DFT-PBEsol run on Zn2HfSnO6 in R3, +2.4% biaxial strain in the (11-20) plane finished: electron band mass = 0.28 m0
r²SCAN+D4 run on ordered In0.5Ga0.5P in Cm, +1.5% uniaxial strain along [100], other dimensions held finished: electron band mass = 0.09 m0; vs experiment: In0.5Ga0.5P (alloy, F-43m): electron mass 0.092 m_e (film, optically detected cyclotron resonance)
DFT-PBE run on Be3CaO4 in Amm2 finished: electron band mass = 0.53 m0
DFT (LDA) run on ordered MoSe1.5Te0.5 in P3m1, +1.6% biaxial strain in the (0001) plane, other dimensions held finished: electron band mass = 0.71 m0
DFT-PBEsol run on Zn3S2Se in R3 finished: electron band mass = 0.15 m0
DFT-r2SCAN run on Sc2InGaO6 in R3, +1.5% uniaxial strain along [1-100] finished: electron band mass = 0.44 m0
DFT-r2SCAN run on Hf2ZrGeO8 in P2/m, -0.5% biaxial strain in the (001) plane finished: electron band mass = 0.57 m0
DFT-r2SCAN run on Ge4SSe2Te in Cm finished: electron band mass = 0.25 m0
DFT-PBEsol run on MgZn2O3 in Cm finished: electron band mass = 0.22 m0
DFT (LDA) run on vacancy-ordered double perovskite cesium hexachlorotellurate(IV), +1% biaxial strain in the (001) plane finished: electron band mass = 0.64 m0
PBEsol+D3(BJ) run on cristobalite-type boron orthophosphate finished: electron band mass = 0.57 m0
DFT-r2SCAN run on Ag4WO4 in I4/mmm finished: electron band mass = 0.32 m0